As measured, CaV2O6 (C2/m) has a bulk modulus of 49.1 GPa (powder, high-pressure synchrotron X-ray diffraction). r²SCAN predicts that CaV2O6 in C2/m has a compression modulus of 62 GPa.

r²SCAN predicts that CaAl2O4 in P2/c, no. 13 has a compression modulus of 151 GPa.

r²SCAN predicts that KBr2Cl in P213, no. 198 has a compression modulus of 11 GPa.

r2SCAN+rVV10 gives BaAgCuO4 in Amm2, no. 38 a compression modulus of 69 GPa.

r²SCAN gives Li2Ni3Si in P63/mmc, no. 194 a compression modulus of 118 GPa.

r2SCAN+rVV10 predicts that KZn2As2 in I4/mmm, no. 139 has a compression modulus of 37 GPa.

r²SCAN predicts that MoCoNi3B5 in Amm2, no. 38 (non-spin-polarized) has a compression modulus of 281 GPa.

r²SCAN gives L10-ordered FeAu a compression modulus of 159 GPa.

r2SCAN+U gives Ce3AcTe2F8 in P3m1, no. 156 a compression modulus of 90 GPa.

PBE predicts that LaCo2Ni2B4 in P-4, no. 81 has a compression modulus of 192 GPa.

When NbAs (I41md) is measured, the bulk modulus is 179.6 GPa (tetragonal, powder, 300 K, high-pressure XRD). PBE gives NbAs in I41md, no. 109 a compression modulus of 162 GPa.

PBE predicts that W2Mo2ReC5 in P-6m2, no. 187 has a compression modulus of 377 GPa.

r²SCAN predicts that MoCrB4 in P-6m2, no. 187 has a compression modulus of 286 GPa.

r²SCAN predicts that IrPt2B2 in P63/mmc has a compression modulus of 258 GPa.

r2SCAN+rVV10 gives CsBaBi in P63/mmc, no. 194 a compression modulus of 22 GPa.

r²SCAN gives Ru2CuBe3 in P-3m1, no. 164 a compression modulus of 209 GPa.

r2SCAN+rVV10 predicts that NaAuO2 in C2/m, no. 12 has a compression modulus of 77 GPa.

r2SCAN+rVV10 predicts that TlAl2PS6 in I4/mcm, no. 140 has a compression modulus of 19 GPa.

r²SCAN gives LaYAu2Ge2 in P-6m2, no. 187 a compression modulus of 87 GPa.

r²SCAN gives FeBe4Si in F-43m, no. 216 a compression modulus of 186 GPa.

r²SCAN gives EuYN2 in P4/nmm, no. 129 a compression modulus of 146 GPa.

r²SCAN predicts that UMoB4 in Cmmm, no. 65 (non-spin-polarized) has a compression modulus of 260 GPa.

r2SCAN+rVV10 gives TlBiTe2 in R-3m, no. 166 a compression modulus of 35 GPa.

r2SCAN+U gives VSb2O6(OH) in P-1, no. 2 a compression modulus of 134 GPa.

r²SCAN predicts that Gd2RhIr in Fm-3m has a compression modulus of 121 GPa.

r²SCAN gives C14 YRu2 (non-spin-polarized) a compression modulus of 179 GPa.

PBE gives ScAu in Pm-3m, no. 221 a compression modulus of 105 GPa.

r²SCAN predicts that MgRh6As4 in P-6m2, no. 187 has a compression modulus of 191 GPa.

r²SCAN predicts that Li2CdPb in F-43m has a compression modulus of 36 GPa.

r²SCAN predicts that Li4GeO4 in Cmcm has a compression modulus of 91 GPa.

r²SCAN predicts that ReAlSi in P4/mmm, no. 123 has a compression modulus of 228 GPa.

r²SCAN predicts that LaZrGe in I4/mmm, no. 139 (non-spin-polarized) has a compression modulus of 66 GPa.